Computed values

LAK predicts that SrCa2AgN (No. 123) has an average volume per atom of 25.8 Å³ per atom. GGA-PBEsol gives Sr3GeO (No. 74) an average volume per atom of 25.0 Å³ per atom. When Sr3GeO (Pnma) is measured, the volume is 25.73 Å³/atom (diffraction). PET-MAD-S 1.6 (machine-learned potential) predicts that Bi2WO6 (No. 41) (under uniaxial strain of -2.25% in the [010] direction) has an average volume per atom of 13.8 Å³ per atom. Experiment gives unstrained Bi2WO6 (Pca21) a volume of 13.55 Å³/atom (diffraction). vdW-DF3-opt2 gives Co2NbSi2 (No. 139) an average volume per atom of 12.6 Å³ per atom. GGA-PBEsol gives NaLaRuH6 (F-43m) an average volume per atom of 10.5 Å³ per atom. SCAN+rVV10 predicts that YOI (No. 59) has an average volume per atom of 26.8 Å³ per atom. GGA-PBEsol gives AlB2N3 (No. 119) (under 3 GPa pressure) an average volume per atom of 7.2 Å³ per atom. HSE predicts that SrPtAgGe2 (No. 119) has an average volume per atom of 20.6 Å³ per atom.